Calculated properties

| crystal | space group | case | experiment | functional | result |
|---|---|---|---|---|---|
| Mn3Sn | P63/mmc | - | ordered moment 3 μB (for Mn, by neutron diffraction) | LDA | electronic density of states near the Fermi level (within about 0.2 eV) 1.421 states/eV per atom; spin polarization near EF 66.02 %; maximum site-projected spin moment 1.365 μB; MCA energy (positive for easy-axis anisotropy) -0.139 meV/atom; volumetric magnetocrystalline anisotropy Kmc (positive for easy axis, negative for easy plane) -1.751 MJ/m³; element-resolved orbital moment for the most magnetic element 0.006 μB |
| titanium monocarbide | P-6m2 | in the unit cell of MoC | - | WC | electronic density of states near the Fermi level (within about 0.2 eV) 0.216 states/eV per atom |
| Nb2Ni | P4/nmm | on the lattice of Nb2Pd | - | PBEsol | electronic density of states near the Fermi level (within about 0.2 eV) 1.037 states/eV per atom |
| ScCdGa | P-6m2 | in the unit cell of ScAgGa | - | PBEsol | electronic density of states near the Fermi level (within about 0.2 eV) 0.639 states/eV per atom; average Fermi velocity 4.701 10⁵ m/s |